Computed values

γ-TaNO, (001) biaxial strain, ε = +2% by GGA-PBEsol => volume 14 Å³ per atom [experimental value: unstrained TaNO (C2/m): volume = 13.51 Å³/atom (diffraction)]
rock-salt tin monophosphide, -4.5% axial strain in the [001] direction by PBE+D3(BJ) => volume 20 Å³ per atom
palladium silicide [P-62m], (0001) biaxial strain, ε = -1% by r²SCAN => volume 14 Å³ per atom [experimental value: unstrained Pd2Si (P-62m): volume = 13.94 Å³/atom (diffraction)]
Sr2HfZrO6 [P4/mbm] by GGA-PBE => volume 14 Å³ per atom
SrZn2N2 [P2/m], +1.6% axial strain in the [100] direction by PET-MAD-S 1.6 (machine-learned potential) => volume 15 Å³ per atom
CrB-type CuZr by GGA-PBEsol => volume 17 Å³ per atom
Cu2Sc3GaO8 [R-3m], +1.5% biaxial strain in the (11-20) plane by MACE-MPA-0 (machine-learned potential) => volume 12 Å³ per atom
Si3C2Ge [Imm2], -1% biaxial strain in the (001) plane by PET-OMat-S (machine-learned potential) => volume 13 Å³ per atom
2H-gallium antimonide by PBE+D3 => volume 30 Å³ per atom
TaMoIr3Co3 [Amm2], +0.75% biaxial strain in the (010) plane by MACE-MPA-0 (machine-learned potential) => volume 14 Å³ per atom
Li2TaNbO6 [R3], (0001) biaxial strain, ε = -1% by GGA-PBEsol => volume 11 Å³ per atom
Pd [Fm-3m] by vdW-DF-C09 => volume 15 Å³ per atom [experimental value: volume = 14.75 Å³/atom (diffraction)]
rock-salt tantalum monocarbide by LDA => volume 11 Å³ per atom [experimental value: volume = 11.04 Å³/atom (diffraction)]
MgZnSe2 [P3m1], ordered P3m1 structure with 38% unlike-atom pairs by MACE-MPA-0+D3(BJ) (machine-learned potential) => volume 24 Å³ per atom
K2BrI [P4/mmm] by GGA-PBEsol => volume 40 Å³ per atom
lutetium niobate [P21] by SevenNet-l3i5 (machine-learned potential) => volume 12 Å³ per atom
In2GaP3 [Cm], (001) biaxial strain, ε = -1% by LDA => volume 23 Å³ per atom
Ba3Ge [P63/mcm] by PBE+D3(BJ) => volume 53 Å³ per atom
calcium nitride bromide [R-3m], (0001) biaxial strain, ε = +1.5% by rev-vdW-DF2 => volume 21 Å³ per atom
SnGe [I-4m2] by GFN1-xTB (tight binding) => volume 20 Å³ per atom
CoSnH3 [Cmcm], +3% axial strain in the [001] direction by PBE+D3(BJ) => volume 10 Å³ per atom
Ti2AlN [P63/mmc] by GGA-PBE => volume 13 Å³ per atom
MnFeO3 [R3c] by GGA-PBEsol (remark: not the ground state) => volume 9 Å³ per atom
CuWMoAl [F-43m] by LDA => volume 14 Å³ per atom
Fe2CoNi [Imm2] by GGA-PBE => volume 11 Å³ per atom
Ba4GaTaO8 [C2/m], +1.2% axial strain in the [100] direction by MACE-MPA-0 (machine-learned potential) => volume 16 Å³ per atom
K2PdC2 [P-3m1] by LDA => volume 22 Å³ per atom
STO [P4mm], at p = 10 GPa by rigid-ion Morse (force field) => volume 11 Å³ per atom [experimental value: SrTiO3 (Pm-3m) at ambient pressure: volume = 11.91 Å³/atom (diffraction)]
PbTaCSn [P3m1] by GGA-PBEsol => volume 21 Å³ per atom
Na3PS2Se2 [Cc], Cc configuration by GGA-PBEsol => volume 22 Å³ per atom
Co7Pd3 [P3m1] by PET-OMat-S (machine-learned potential) => volume 12 Å³ per atom
Li16TaNbP8O [R3] by GGA-PBEsol => volume 16 Å³ per atom